{"compound": "orthorhombic AlInSiS4", "space_group": "I222", "method": "HSE06", "calculated smallest direct gap [eV]": 3.29}
{"compound": "Sr19V12O49", "space_group": "P3", "method": "HSE06", "calculated smallest direct gap [eV]": 3.26}
{"compound": "LaSnSbO6", "space_group": "P312", "method": "HSE06", "calculated smallest direct gap [eV]": 5.18}
{"compound": "rhombohedral ordered Mg0.5Zn0.5SnO3", "space_group": "R3", "method": "HSE06", "calculated smallest direct gap [eV]": 3.80, "theoretical density [g/cm3]": 6.30, "E_hull (compound itself excluded from the hull) [meV atom⁻¹]": 36}
{"compound": "rhombohedral TaLuN2", "space_group": "R3m", "method": "r2SCAN", "calculated smallest direct gap [eV]": 0.64}
{"compound": "PON", "space_group": "P32", "method": "HSE06", "calculated smallest direct gap [eV]": 7.39, "theoretical density [g/cm3]": 2.98}
{"compound": "tetragonal TiCdRb2O4", "space_group": "I-4", "method": "HSE06", "calculated smallest direct gap [eV]": 4.82}
{"compound": "orthorhombic TiCs4GeO6", "space_group": "Cmc21", "method": "HSE06", "calculated smallest direct gap [eV]": 5.38}
{"compound": "magnesite (MgCO3)", "space_group": "R-3c", "method": "HSE06", "calculated smallest direct gap [eV]": 7.77, "theoretical density [g/cm3]": 3.00, "E_hull (compound itself excluded from the hull) [meV atom⁻¹]": -124, "measured": "density = 3 g/cm³ (magnesite)"}
{"compound": "orthorhombic Ti2NdNaO6", "space_group": "Pmn21", "method": "HSE06", "remark": "4f levels left out", "calculated smallest direct gap [eV]": 3.91}
{"compound": "Ca2SnO4", "space_group": "Pbam", "method": "HSE06", "calculated smallest direct gap [eV]": 4.62, "measured": "band gap = 5.05 eV"}
{"compound": "monoclinic ordered K0.5Na0.5IO3", "space_group": "P21", "method": "r2SCAN", "calculated smallest direct gap [eV]": 4.20}
{"compound": "cubic CeRb2Br6", "space_group": "Fm-3m", "method": "HSE06", "calculated smallest direct gap [eV]": 2.64}
{"compound": "rhombohedral Ba2OCN2", "space_group": "R-3m", "method": "HSE06+D3", "calculated smallest direct gap [eV]": 4.10, "theoretical density [g/cm3]": 4.64, "E_hull (compound itself excluded from the hull) [meV atom⁻¹]": 40}
{"compound": "Ba2ZnI2Cl4", "space_group": "Fmm2", "method": "HSE06", "calculated smallest direct gap [eV]": 3.89}
{"compound": "monoclinic KSbS2", "space_group": "P21/c", "method": "HSE06", "calculated smallest direct gap [eV]": 2.30, "measured": "KSbS2 (C2/c): band gap = 1.67 eV (polycrystal, 300 K, database entry flagged as not calculated)"}